[r2SCAN+SOC] ordered Cs0.5Li1.5S (P-3m1, #164), (0001)-plane biaxial strain: +2%, cell clamped out of plane: direction-averaged hole mass mh (harmonic mean) = 3.016 m_0
[PET-MAD-S 1.6 (machine-learned potential)] LiH (Fm-3m): average volume per atom = 8 Å³/atom [expt.: volume = 8.16 Å³/atom (diffraction)]
[PET-OMAD-S (machine-learned potential)] ordered W0.5Mo1.5N (Cm, #8), (001)-plane biaxial strain: -1.5%: average volume per atom = 12 Å³/atom
[r2SCAN] rock-salt strontium sulphide: average volume per atom = 28 Å³/atom [expt.: volume = 27.14 Å³/atom (diffraction)]